DFT results

orthorhombic C4Hf2TaW (No. 65) by TPSS => density of states within about 0.2 eV of the Fermi energy 0.299 states/eV per atom
tetragonal BaFNiP (No. 129), (001) biaxial strain, ε = +1.6% by BEEF-vdW => density of states within about 0.2 eV of the Fermi energy 0.423 states/eV per atom, strain energy per atom 2.168 meV per atom, mean biaxial stress (tension positive) 1.522 GPa
hexagonal Co2In3Zr3 (No. 189) by v2-sregTM => density of states within about 0.2 eV of the Fermi energy 0.525 states/eV per atom
CrZnAl2 (I-4m2), on the lattice of WZnAl2 by PBEsol+SOC => density of states within about 0.2 eV of the Fermi energy 0.332 states/eV per atom, highest spin moment of any atom 0.000 μB
rhombohedral AsHgSbSn (No. 160) by r2SCAN+D3(BJ) => density of states within about 0.2 eV of the Fermi energy 0.078 states/eV per atom
tetragonal CuNi3 (No. 139) by r2SCAN+rVV10 => density of states within about 0.2 eV of the Fermi energy 0.839 states/eV per atom, mean magnitude of the group velocity on the Fermi surface 3.018 10⁵ m/s, spin polarization around the Fermi energy -63.58 %, highest spin moment of any atom 0.728 μB
rhombohedral Se6Sn2V (No. 148) by rVV10 (remark: not the ground state; doubtful) => density of states within about 0.2 eV of the Fermi energy 0.582 states/eV per atom, Voigt–Reuss–Hill shear modulus 14.34 GPa, isotropic Young's modulus in the Voigt–Reuss–Hill (VRH) scheme 38.53 GPa, C11 92.79 GPa, C12 30.69 GPa, C13 28.69 GPa
tetragonal diiron boride, at p = 8 GPa by SOGGA => density of states within about 0.2 eV of the Fermi energy 0.878 states/eV per atom, spin polarization around the Fermi energy -1.41 %, highest spin moment of any atom 1.529 μB; vs experimental value: Fe2B (tetragonal CuAl2-type, I4/mcm) at ambient pressure: ordered moment = 1.9 μB (for Fe)
Eu2GaAl (R3m) by rVV10+SOC => density of states within about 0.2 eV of the Fermi energy 2.890 states/eV per atom, highest spin moment of any atom 6.605 μB, largest magnitude of the atomic orbital moment μ_L 0.404 μB
corundum V2O3 (R-3c), -1% biaxial strain in the (11-20) plane by mBEEF => density of states within about 0.2 eV of the Fermi energy 0.545 states/eV per atom, spin polarization around the Fermi energy 99.95 %, highest spin moment of any atom 1.955 μB; vs experimental value: unstrained V2O3 (R-3c): ordered moment = 1.2 μB (for V)
Au2AgCuIn2 (P-4m2) by r2SCAN-L => density of states within about 0.2 eV of the Fermi energy 0.382 states/eV per atom
B2 CoAl (Pm-3m), +2.4% shear strain between [110] and [001] by r2SCAN => density of states within about 0.2 eV of the Fermi energy 0.398 states/eV per atom, mean magnitude of the group velocity on the Fermi surface 3.125 10⁵ m/s, strain energy per atom 3.234 meV per atom, shear stress component 3.886 GPa
orthorhombic Ga5N2Sb3 (No. 44) by SOGGA => density of states within about 0.2 eV of the Fermi energy 0.241 states/eV per atom
hexagonal Al3PtSi2Zr3 (No. 189) by r2SCAN => density of states within about 0.2 eV of the Fermi energy 0.785 states/eV per atom
Ti2TaB6 (P6/mmm) by optB88-vdW => density of states within about 0.2 eV of the Fermi energy 0.226 states/eV per atom
rhombohedral Al3Hf2W (No. 166) by r2SCAN => density of states within about 0.2 eV of the Fermi energy 0.573 states/eV per atom
NbNiGe (I4/mmm) by r2SCAN => density of states within about 0.2 eV of the Fermi energy 0.690 states/eV per atom, orientationally averaged unscreened plasma frequency 3.048 eV, intraband plasma energy for polarisation parallel to the basal plane 2.673 eV, bare c-axis plasma frequency ω_p,c 3.684 eV, orientation-averaged ρλ product 16.08 10⁻¹⁶ Ω m², in-plane ρ_0 × λ (⊥ c) 20.26 10⁻¹⁶ Ω m²
orthorhombic Ga3La (No. 59) by HSE12s => density of states within about 0.2 eV of the Fermi energy 0.219 states/eV per atom
tetragonal GeLaMn2Si (No. 107) by HSE06 => density of states within about 0.2 eV of the Fermi energy 0.244 states/eV per atom, spin polarization around the Fermi energy -33.55 %, highest spin moment of any atom 4.135 μB
tetragonal Ni2PtW (No. 119) by SG4 => density of states within about 0.2 eV of the Fermi energy 0.657 states/eV per atom, mean magnitude of the group velocity on the Fermi surface 3.098 10⁵ m/s, orientationally averaged unscreened plasma frequency 3.877 eV, intraband plasma energy for polarisation parallel to the basal plane 4.462 eV, bare c-axis plasma frequency ω_p,c 2.300 eV, orientation-averaged ρλ product 11.88 10⁻¹⁶ Ω m²
hexagonal rhodium (No. 194) by r2SCAN (remark: doubtful) => density of states within about 0.2 eV of the Fermi energy 1.431 states/eV per atom
hexagonal GaRuY (No. 189), in the unit cell of ScRuGa by HSE06 => density of states within about 0.2 eV of the Fermi energy 0.437 states/eV per atom
tetragonal GeLaPd2Si (No. 107) by vdW-DF3-opt2 => density of states within about 0.2 eV of the Fermi energy 0.533 states/eV per atom
ScZrAl4 (F-43m), on the lattice of ScZrGa4 by HSE06 => density of states within about 0.2 eV of the Fermi energy 0.280 states/eV per atom